Simulation summary

* rock-salt SnSe (Fm-3m, #225): MACE-MPA-0 (machine-learned potential) volume 27.6 Å3/atom; vs experiment: volume 27.27 Å³/atom (diffraction)